First-principles data

Within vdW-DF-cx, CuPt-ordered GaAlAs2 is found to have a conduction-band effective mass of 0.06 mₑ.
rock-salt SrO (space group #225) (under biaxial strain of +0.75% in the (001) plane) was studied in PBEsol (remark: doubtful), where its conduction-band effective mass equals 0.51 mₑ. Measurements on unstrained SrO (Fm-3m) find an electron mass of 0.77 m_e (polaron, Hall mobility).
orthorhombic MoAg (space group #51) was studied in PBE, where its mean density of states in a window of roughly ±0.2 eV centred on EF equals 0.870 states/eV per atom and its mean Fermi speed equals 3.659 10⁵ m/s.
H2CdO2 (space group P-3m1) (+2% biaxial strain in the (0001) plane) was studied in PBE+D3(BJ), where its Hill shear modulus equals 23.20 GPa, its VRH Young's modulus equals 59.27 GPa, its elastic constant C11 equals 104.1 GPa, its elastic constant C12 equals 47.41 GPa and its elastic constant C13 equals 20.74 GPa.
GaP was studied in PBE+rVV10L, where its calculated electronic band gap equals 1.6 eV. Experimentally, it has a band gap of 2.35 eV (zincblende, 0 K).
Within PBE, cubic GaB3As4 (space group #215) is found to have a mean atomic volume of 17 Å³/atom.
orthorhombic BN (space group #42) was studied in GFN1-xTB (tight binding) (remark: doubtful), where its hole effective mass mh* harmonically averaged over directions equals 1.361 mₑ.
α-CsCl (space group Pm-3m) (at 6 GPa) was studied in PBEsol, where its mean atomic volume equals 28 Å³/atom. Experimentally, CsCl (Pm-3m) at ambient pressure has a volume of 34.84 Å³/atom (diffraction).
Within AM05, antiperovskite CdCNi3 (space group Pm-3m) is found to have a mean atomic volume of 11 Å³/atom.
Within PBEsol, hexagonal ZrWC2 (space group #187) is found to have an elastic constant C13 of 166.2 GPa, an elastic constant C33 of 621.1 GPa, an elastic constant C44 of 118.3 GPa, a ν_VRH of 0.281, a longitudinal sound velocity vl (polycrystalline) of 6.846 km s⁻¹ and a polycrystalline transverse sound velocity of 3.776 km s⁻¹.
cubic RuAl (space group #221) (in the unit cell of RuSi) was studied in optB88-vdW, where its calculated electronic band gap equals 0.0 eV. When unstrained RuAl (Pm-3m) is measured, the band gap is 0 eV (metallic, no gap).
Ir2CuAl (space group P4/mmm) was studied in LDA, where its E_form equals -0.4 eV per atom.
Within MS2, rhombohedral NbV2B6 (space group #166) (remark: doubtful: it includes the strain energy of another functional's geometry) is found to have an energy of mixing ΔE_mix (reference states: NbB2 and VB2, both in space group P6/mmm) of 30.65 meV per atom.
trigonal Zr2TaC2N (space group #164) was studied in PBEsol, where its frequency of the lowest Γ-point optical mode (negative values denote imaginary frequencies) equals 134.6 1/cm, its basal-plane resistivity due to electron-phonon scattering at 300 K equals 16.19 μΩ-cm, its e-ph resistivity at 300 K (I ∥ c) equals 22.04 μΩ-cm and its electron mean free path (EMFP) at 300 K equals 6.611 nm.
hcp Sc (space group P63/mmc) was studied in r²SCAN, where its ab-plane ρ × λ equals 15.04 10⁻¹⁶ Ω m² and its c-axis resistivity–mean free path product equals 5.122 10⁻¹⁶ Ω m².
D022 TaAl3 (space group #139) was studied in PBE, where its mean density of states in a window of roughly ±0.2 eV centred on EF equals 0.155 states/eV per atom and its mean Fermi speed equals 3.493 10⁵ m/s.
Within PBEsol, trigonal InAlSb2 (space group #156) is found to have a hole effective mass mh* harmonically averaged over directions of 0.085 mₑ.
Hf2ZrCN2 (space group P3m1) was studied in PET-OMat-S (machine-learned potential) (remark: without LO-TO splitting), where its top zone-centre optical mode equals 598 1/cm.
cubic TaNb (space group #221) (in the unit cell of TaMo) was studied in PBEsol, where its avg. NN distance rNN equals 2.768 angstrom and its mean distance d_avg of the 8 nearest atoms from the Nb site equals 2.768 angstrom.
Within MS2, tetragonal CaNi2P2 (space group #139) (remark: doubtful: it includes the strain energy of another functional's geometry) is found to have an E_form of -0.8 eV per atom.
Within PBEsol, tetragonal InAl2BN4 (space group #111) (+2% [001] uniaxial strain) is found to have a calculated Eg^dir of 2.019 eV.
hexagonal TiNb2N3 (space group #187) was studied in LDA, where its mean density of states in a window of roughly ±0.2 eV centred on EF equals 0.394 states/eV per atom.
Within PBEsol, tetragonal ScCuAs2 (space group #129) is found to have a bulk modulus B of 106 GPa.
Within PET-OMAD-S (machine-learned potential), cubic Sr3SnTe4 (space group #221) is found to have a Hill shear modulus of 21.00 GPa, a VRH Young's modulus of 52.95 GPa, a highest Γ-point phonon frequency of the simulation cell of 138.9 1/cm, a ν_VRH of 0.261, a longitudinal sound velocity vl (polycrystalline) of 3.492 km s⁻¹ and a polycrystalline transverse sound velocity of 1.987 km s⁻¹.